Computed values

MnS (space group R-3m), +1.6% uniaxial deformation along [0001] by r2SCAN => magnetic moment 0.00 μB per atom
CdCr₂S₄ thiospinel, +1% (001) biaxial strain by PBEsol+U => magnetic moment 0.86 μB per atom; vs experimental value: unstrained CdCr2S4 (Fd-3m): saturation moment per atom = 0.8571 μB
Co₂CuNi₂ (space group R-3m), -1.5% (0001) biaxial strain by PBEsol => magnetic moment 0.87 μB per atom
As₂Cd₃I₂Mn (space group P3m1), +1% uniaxial deformation along [1-100] by PBE => magnetic moment 0.62 μB per atom